{"formula": "Si4Ge3Sn", "sg": "Cmm2", "case": "Co substituting for Si (next to 1 Ge, 2 Si and 1 Sn), 1 in 16", "xc": "MACE-MPA-0 (machine-learned potential)", "substitutional energy [eV]": 0.84}
{"formula": "MgCd3Zn2O6", "sg": "Pm, monoclinic", "case": "copper on the zinc site (site 1 of 2), 1 out of 4", "xc": "r²SCAN+rVV10", "remark": "doubtful: it includes the strain energy of another functional's geometry", "substitutional energy [eV]": 2.49}
{"formula": "Hf6ZnSn2", "case": "(10-10) film, about 13 Å thick (on the ordered crystal's own axes), with In for the outermost Sn", "xc": "DFT (LDA)", "workfunction [eV]": 3.84}
{"formula": "Ba2NiF6", "case": "slab model of the (0001) surface, ≈9-Å-thick layer with the outermost Ba substituted by Pb, indices in the ordered crystal's lattice basis", "xc": "HISS", "largest on-site spin moment [Bohr magnetons]": 1.785}
{"formula": "Ti2AlC MAX phase", "sg": "P63/mmc, hexagonal", "xc": "DFT (r2SCAN)", "mean density of states in a window of roughly ±0.4 eV centred on EF [states/eV per atom]": 0.365}
{"formula": "SrCa3Zn2", "sg": "P4mm, tetragonal", "case": "neutral calcium vacancy (13-fold site), vs. pure elements, 24 atoms/cell", "xc": "SG4", "defect formation enthalpy ΔHf [eV]": 1.59}
{"formula": "MgSc6Ir5", "sg": "C2/m, monoclinic", "case": "manganese on the iridium site (site 1 of 3), 1 out of 10", "xc": "BEEF-vdW", "remark": "doubtful: it includes the strain energy of another functional's geometry", "substitutional energy [eV]": 2.43}
{"formula": "Sr3In4Ge2", "sg": "C2/m, monoclinic", "case": "(110)-oriented surface, 17.2 Å thick layer", "xc": "r²SCAN+SOC", "workfunction [eV]": 3.42}
{"formula": "VS2N3Br2", "sg": "P-1, triclinic", "xc": "r²SCAN+D3(BJ)", "lattice parameter a [Å]": 5.934, "cell length b [Å]": 7.375, "lattice parameter c [Å]": 8.014}
{"formula": "Cd8Zr3TiO16", "sg": "P2, monoclinic", "xc": "vdW-DF-cx", "remark": "doubtful: it includes the strain energy of another functional's geometry", "ΔH_mix relative to Cd2TiO4 (P4322) and Cd2ZrO4 (P4322) [meV/atom]": 3.501}
{"formula": "YAlGeO5", "sg": "Pbam, orthorhombic", "case": "indium on the germanium site, 1 out of 4", "xc": "DFT (r2SCAN)", "net spin magnetic moment per cell [Bohr magnetons]": 1, "largest on-site spin moment [Bohr magnetons]": 0.159}
{"formula": "Ga2V2O7", "sg": "C2/m, monoclinic", "case": "(110)-oriented surface, 14.6 Å thick layer", "xc": "hybrid DFT (HSE06)", "largest on-site spin moment [Bohr magnetons]": 1.396}
{"formula": "Li4RuH6", "sg": "R-3c, rhombohedral", "case": "neutral lithium vacancy (6-fold site), 44-site supercell", "xc": "PBEsol+DMFT", "largest screened d-shell local moment in the paramagnetic phase [Bohr magnetons]": 0.406, "largest instantaneous d-shell magnetic moment [Bohr magnetons]": 1.290}
{"formula": "Sc2InGaN4", "sg": "Pmmm, orthorhombic", "case": "phosphorus on the nitrogen site (next to 2 In and 4 Sc), 1 out of 16", "xc": "hybrid DFT (HSE06)", "computed largest energy gap near the Fermi level [eV]": 0.798, "computed gap between the highest occupied and lowest unoccupied levels [eV]": 0.798}
{"formula": "VSnS4", "sg": "Imma, orthorhombic", "case": "(110)-oriented surface, 4.9 Å thick layer", "xc": "hybrid DFT (HSE06)", "remark": "doubtful", "valence band maximum below the vacuum level [eV]": 6.33}
{"formula": "Mo3Se2S2Te2", "sg": "Cm", "xc": "rVV10", "remark": "doubtful", "electron effective mass [m_e]": 0.71}
{"formula": "Mn3Al10", "sg": "P63/mmc", "xc": "DFT (LDA)", "mean density of states in a window of roughly ±0.4 eV centred on EF [states/eV per atom]": 0.508, "spin polarization ratio near the Fermi energy [%]": 8.47, "largest on-site spin moment [Bohr magnetons]": 0.912}
{"formula": "Au4Al", "sg": "Cmmm, orthorhombic", "case": "(010)-oriented surface, 9.7 Å thick layer", "xc": "r²SCAN+SOC", "surface energy γ [J m⁻²]": 1.05}
{"formula": "TiNb", "sg": "P4/mmm, tetragonal", "case": "(110)-oriented surface, 14.5 Å thick layer", "xc": "vdW-DF-cx", "computed band gap [eV]": 0.00}
{"formula": "TlSe-type InGaTe2", "case": "germanium on the gallium site, 1 out of 8", "xc": "PET-OMat-S (machine-learned potential)", "substitutional energy [eV]": 0.84}
{"formula": "MgTa2Pd9", "sg": "P4/mmm", "case": "Nb substituting for Ta, 1 in 8", "xc": "DFT (r2SCAN)", "substitutional energy [eV]": 0.22}
{"formula": "Ta3Au2", "sg": "I4/mmm", "case": "(001) surface, 7.6 Å film", "xc": "hybrid DFT (HSE06)", "computed band gap [eV]": 0.00}
{"formula": "corundum-type Mg4Nb2O9", "measured": "volume = 10.79 Å³/atom (diffraction)", "xc": "MACE-MPA-0 (machine-learned potential)", "mean atomic volume [Å^3/atom]": 11.3}
{"formula": "Sc2Rh4Pt2B", "sg": "I4/mmm, tetragonal", "case": "neutral platinum antisite on the rhodium site, 36-site supercell", "xc": "r²SCAN+SOC", "mean density of states in a window of roughly ±0.4 eV centred on EF [states/eV per atom]": 0.606}